Calculated properties

Within WC, Ta2SiGe in Pmmm is found to have an electronic DOS in a window of about ±0.2 eV centered on the Fermi energy of 0.434 states/eV per atom and a mean Fermi velocity ⟨vF⟩ of 7.677 10⁵ m/s.

Within MS2, LaNi₂Ge₂ (lanthanum nickel germanide) in I4/mmm is found to have an electronic DOS in a window of about ±0.2 eV centered on the Fermi energy of 0.750 states/eV per atom.

Within PBE, GeIn₂S₂Te₂ in Imm2 is found to have an electronic DOS in a window of about ±0.2 eV centered on the Fermi energy of 0.278 states/eV per atom.

NbWS₂Se₂ in P3m1 (-0.8% biaxial strain in the (0001) plane) was studied in MS2, where its electronic DOS in a window of about ±0.2 eV centered on the Fermi energy equals 0.446 states/eV per atom.

KCuNbN₂ (potassium copper niobium nitride) in P-4m2 (+1.6% biaxial strain in the (100) plane) was studied in LDA, where its electronic DOS in a window of about ±0.2 eV centered on the Fermi energy equals 0.509 states/eV per atom.

Within TPSS, CaYPS in P4/mmm (-2.4% biaxial strain in the (100) plane) is found to have an electronic DOS in a window of about ±0.2 eV centered on the Fermi energy of 0.025 states/eV per atom, an E_strain of 13.17 meV atom⁻¹ and an average in-plane stress (tensile positive) of -3.890 GPa.

Mo2PSe2 in R-3m was studied in PBE+D3(BJ), where its electronic DOS in a window of about ±0.2 eV centered on the Fermi energy equals 0.816 states/eV per atom.

Within PBE, Ti₂YScO₆ (titanium yttrium scandium oxide) in P3m1 (at 4.5 GPa) is found to have an electronic DOS in a window of about ±0.2 eV centered on the Fermi energy of 0.405 states/eV per atom, a spin polarisation near the Fermi level of 94.43 % and a highest spin moment of any atom of 0.903 μ_B.

Within PBEsol, zinc-blende nickelous oxide is found to have an electronic DOS in a window of about ±0.2 eV centered on the Fermi energy of 0.941 states/eV per atom, a mean Fermi velocity ⟨vF⟩ of 2.684 10⁵ m/s, a spin polarisation near the Fermi level of -40.11 %, a VRH shear modulus G of 21.38 GPa, a VRH Young's modulus of 61.44 GPa and an elastic tensor component C11 of 173.9 GPa. Experiment gives NiO (Fm-3m) a shear modulus of 90.8 GPa (at 298 K, from the elastic constants) and a Young's modulus of 220 GPa (298 K, fully dense).

Within r²SCAN, Fe₂Co₃Pt₃ intermetallic in P-4m2 is found to have an electronic DOS in a window of about ±0.2 eV centered on the Fermi energy of 0.609 states/eV per atom, a spin polarisation near the Fermi level of -56.71 % and a highest spin moment of any atom of 3.278 μ_B.

SrAl2PbO6 in P4/mmm (at 2 GPa) was studied in LDA, where its electronic DOS in a window of about ±0.2 eV centered on the Fermi energy equals 0.507 states/eV per atom.

Within r2SCAN+D3(BJ), CuSbTe₂ (copper antimony ditelluride) in P-4m2 is found to have an electronic DOS in a window of about ±0.2 eV centered on the Fermi energy of 0.169 states/eV per atom.

Within LDA, Co₂ZrSnH₆ (cobalt zirconium tin hydride) in Amm2 (no spin) is found to have an electronic DOS in a window of about ±0.2 eV centered on the Fermi energy of 0.483 states/eV per atom.

Within PBE, AlCu intermetallic in R-3m is found to have an electronic DOS in a window of about ±0.2 eV centered on the Fermi energy of 0.331 states/eV per atom and a mean Fermi velocity ⟨vF⟩ of 9.418 10⁵ m/s.

Within revPBE, ZrWN₂ (zirconium tungsten nitride) in P-6m2 is found to have an electronic DOS in a window of about ±0.2 eV centered on the Fermi energy of 0.392 states/eV per atom and a mean Fermi velocity ⟨vF⟩ of 6.165 10⁵ m/s.

Within PW91, Pd₂Ni₂SiGe₃ in Pm is found to have an electronic DOS in a window of about ±0.2 eV centered on the Fermi energy of 0.345 states/eV per atom.

Within PBE, PdTi₃Ge₂Si₂ in Pm is found to have an electronic DOS in a window of about ±0.2 eV centered on the Fermi energy of 0.701 states/eV per atom.

CoCuC₂ (cobalt copper carbide) in Amm2 (at 4.5 GPa) was studied in r²SCAN (remark: doubtful: the run may have ended in a false, metastable or unconverged electronic or spin state), where its electronic DOS in a window of about ±0.2 eV centered on the Fermi energy equals 0.527 states/eV per atom and its mean Fermi velocity ⟨vF⟩ equals 3.045 10⁵ m/s.

MnCoO₂ (manganese cobalt oxide) in I4₁/amd was studied in AM05, where its electronic DOS in a window of about ±0.2 eV centered on the Fermi energy equals 1.132 states/eV per atom, its spin polarisation near the Fermi level equals -44.22 % and its highest spin moment of any atom equals 3.982 μ_B.

Within SCAN, NbTi intermetallic in Pm-3m is found to have an electronic DOS in a window of about ±0.2 eV centered on the Fermi energy of 1.965 states/eV per atom and a mean Fermi velocity ⟨vF⟩ of 3.903 10⁵ m/s.

Within PBEsol, PdIn intermetallic in Pm-3m (-1.5% uniaxial strain along [001], other dimensions held) is found to have an electronic DOS in a window of about ±0.2 eV centered on the Fermi energy of 0.341 states/eV per atom, a mean Fermi velocity ⟨vF⟩ of 10.60 10⁵ m/s, an E_strain of 2.028 meV atom⁻¹ and a uniaxial stress σ (positive in tension) of -2.497 GPa.

Within PBEsol, AgCrSeTe in R3m (at 4 GPa) is found to have an electronic DOS in a window of about ±0.2 eV centered on the Fermi energy of 0.363 states/eV per atom, a mean Fermi velocity ⟨vF⟩ of 3.533 10⁵ m/s, a spin polarisation near the Fermi level of 71.46 % and a highest spin moment of any atom of 2.904 μ_B.

CaSrFeBiO6 in F-43m (at 4 GPa) was studied in r²SCAN, where its electronic DOS in a window of about ±0.2 eV centered on the Fermi energy equals 0.164 states/eV per atom, its spin polarisation near the Fermi level equals 29.65 % and its highest spin moment of any atom equals 3.004 μ_B.

WVC₂ (tungsten vanadium carbide) in Pmm2 (+3% biaxial strain in the (001) plane) was studied in PBE, where its electronic DOS in a window of about ±0.2 eV centered on the Fermi energy equals 0.737 states/eV per atom and its mean Fermi velocity ⟨vF⟩ equals 3.026 10⁵ m/s.